MACE-MPA-0 (machine-learned potential) predicts that K5PtAgO2 in P4/mmm has a volume per atom of 30.4 Å³/atom.
Measurements on Li2O (Fm-3m) at ambient pressure find a volume of 8.26 Å³/atom (diffraction). DFT-r2SCAN gives Li2O in Pnma (at 16 GPa) a volume per atom of 6.6 Å³/atom.
PET-OMat-S (machine-learned potential) gives In6GaP2Sb5 in R3m, no. 160 (at 6 GPa) a volume per atom of 29.2 Å³/atom.
DFT-r2SCAN gives Al5N3PSb in R3m a volume per atom of 15.2 Å³/atom.
When NiCl2 (R-3m) is measured, the volume is 20.31 Å³/atom (diffraction). rVV10 gives NiCl2 in P21/c (remark: doubtful: it relaxed to a cell whose proportions differ from the given one's by over 8%) a volume per atom of 20.6 Å³/atom.
DFT-r2SCAN predicts that AlGa2 in I4/mmm, no. 139 has a volume per atom of 17.0 Å³/atom.
In experiments on RuP4 (P-1), the volume is 15.44 Å³/atom (diffraction). SevenNet-l3i5 (machine-learned potential) gives ruthenium tetraphosphide in C2221, no. 20 a volume per atom of 15.7 Å³/atom.
DFT-PBEsol predicts that MnNi7 in P4/mmm, no. 123 has a volume per atom of 10.6 Å³/atom.